Crystal	Symmetry	Case	Functional	Remark	Result	measured
orthorhombic SrCd2YTe4	Imma	Imma configuration, 46% heteroatomic pairs	MACE-MPA-0 (machine-learned potential)	-	ΔEf -0.94 eV atom⁻¹	-
monoclinic Cu3AsS3Se	Cm	under biaxial strain of -2.25% in the (010) plane, other dimensions fixed	MS-PBEl	-	electronic density of states near the Fermi level (within about 0.2 eV) 0.076 states/eV per atom	-
hexagonal HoTeH	P-6m2	-	PET-OMat-S (machine-learned potential)	not the ground state	mean atomic volume 19.2 Å³ per atom	-
monoclinic Ba4Sr3MgGe4	Pm	-	HSE06 hybrid DFT	-	shortest center-to-vertex distance in the Ge coordination polyhedron 2.914 Å; largest Ge–ligand distance in the first coordination shell 3.837 Å	-
cubic ZrMn2	Fd-3m	-	PBEsol+SOC	-	magnetic moment 0.53 Bohr magnetons per atom	-
cubic RePd12	Im-3	-	PET-OMat-S (machine-learned potential)	-	mean atomic volume 15.8 Å³ per atom	-
hexagonal manganese(II) carbodiimide	P63/mmc	-	PET-OMat-S (machine-learned potential)	not the ground state	incompressibility 116 GPa	-
tetragonal K2CdSiTe4	I-42m	biaxial ε∥ = +3%, (110) plane	r2SCAN meta-GGA	-	strain-induced change in total energy 8.181 meV/atom; mean in-plane normal stress in the tension-positive convention 1.240 GPa	-
orthorhombic SrV10O15	Cmce	uniaxial strain ∥ [010]: +3%	GAM	doubtful	strain-induced change in total energy -9.883 meV/atom; σ (uniaxial, tension positive) 2.828 GPa	-
CdI2-type nickel(IV) oxide	-	initially P-3m1	rev-vdW-DF2	-	C33 38.39 GPa; C44 11.05 GPa; ν (Hill average) 0.243	-
orthorhombic Cu3Pt9Al4	Amm2	-	EAM (force field)	doubtful: it relaxed to a cell whose proportions differ from the given one's by over 8%	incompressibility 219 GPa	-
AlB2-type chromium diboride	-	-	LDA+SOC	doubtful: the run may have ended in a false, metastable or unconverged electronic or spin state	magnetic moment 0.00 Bohr magnetons per atom	-
In3BiTe2	I4/mmm	-	DFT-LDA	-	calculated VBM–CBM gap 0.00 eV	-
rhombohedral CaLa2RhO6	R-3	-	DFT (PBEsol)	-	lowest zone-center optical phonon frequency (negative if imaginary) 100.6 cm⁻¹	-
tetragonal Cr6AlSi	P4/mmm	-	DFT (PBEsol)	doubtful	shear sound speed (polycrystalline) 4.063 km/s; Debye temperature derived from elastic moduli 589.8 K	-
PtCu2	P-3m1	-	r2SCAN meta-GGA	-	mass per unit volume 13.67 g/cm^3; average distance from each atom to its closest neighbor 2.553 Å; cell parameter a 2.676 Å; unit cell dimension c 6.311 Å; mean distance between the platinum site and the 12 closest atoms 2.672 Å	-
monoclinic Al5Ga3N4As4	Cm	-	PET-MAD-S 1.6 (machine-learned potential)	-	ΔEf -0.29 eV atom⁻¹	-
orthorhombic silver thioaluminate	Amm2	using the AgAlSe2 cell parameters	HSE06 hybrid DFT	doubtful: a control may not isolate what it is meant to, or may not be quite as described	calculated smallest direct gap 1.511 eV; median ħω of optical transitions 6.814 eV	unstrained AgAlS2 (chalcopyrite, I-42d): band gap = 3.13 eV
RhSn4	P3121	at 2 GPa	DFT (PBEsol)	-	mean atomic volume 22.3 Å³ per atom	-
Nb5MnPt4	P4/mmm	-	DFT-LDA	doubtful	electronic density of states near the Fermi level (within about 0.2 eV) 0.939 states/eV per atom	-
beta-beryllium monoxide	-	uniaxial strain ∥ [100]: -1%	Tersoff (force field)	-	mean atomic volume 7.9 Å³ per atom	unstrained BeO (P42/mnm): volume = 6.97 Å³/atom (diffraction)
tetragonal gadolinium copper oxide	I4/mmm	-	DFT (PBEsol)	-	magnetic moment 2.00 Bohr magnetons per atom	-
orthorhombic In3GaAs2Sb2	Fmm2	biaxial ε∥ = +0.75%, (001) plane	DFT (PBEsol)	-	cell parameter a 8.796 Å; length of lattice vector b 8.842 Å; unit cell dimension c 12.29 Å; mass per unit volume 5.613 g/cm^3; average distance from each atom to its closest neighbor 2.604 Å; shortest center-to-vertex distance in the In coordination polyhedron 2.661 Å	-
HgP2	P63/mmc	+1% biaxial strain in the (0001) plane	r²SCAN+D3(BJ)	-	strain-induced change in total energy 1.855 meV/atom; mean in-plane normal stress in the tension-positive convention 1.341 GPa	-
monoclinic ZrPd2NiSi4	Pm	-	DFT (PBEsol)	-	mean atomic volume 14.5 Å³ per atom	-
monoclinic TaNbAsSb	Cm	-	DFT (PBEsol)	-	mean atomic volume 18.9 Å³ per atom	-
Y2InC	P63/mmc	-	SevenNet-l3i5 (machine-learned potential)	-	C44 38.02 GPa; ν (Hill average) 0.282; vL (polycrystal) 4.800 km/s; shear sound speed (polycrystalline) 2.644 km/s; Debye temperature derived from elastic moduli 310.5 K	-
cubic VMnFeIn	F-43m	using the VMnFeAl cell parameters	MS-PBEl	doubtful	electronic density of states near the Fermi level (within about 0.2 eV) 0.576 states/eV per atom; Fermi velocity averaged over the Fermi surface 2.013 10⁵ m/s; degree of spin polarisation around EF -87.09 %; highest spin magnetic moment among all atomic sites 1.505 Bohr magnetons	-
Lu2Ni2O7	Fd-3m	-	DFT (PBEsol)	-	mean atomic volume 10.3 Å³ per atom	-
C2Cl4N3P	Cmcm	+1.5% biaxial strain in the (010) plane, other dimensions held	HSE06+D3	-	average distance from each atom to its closest neighbor 1.553 Å; shortest center-to-vertex distance in the C coordination polyhedron 1.306 Å; largest C–ligand distance in the first coordination shell 1.332 Å	-
trigonal LaMnSbO6	P312	-	HISS	doubtful	me* 1.91 mₑ	-
tetragonal Ca3AsClBr2	P4/mmm	-	r²SCAN+rVV10	doubtful: it includes the strain energy of another functional's geometry	ΔEf -2.22 eV atom⁻¹	-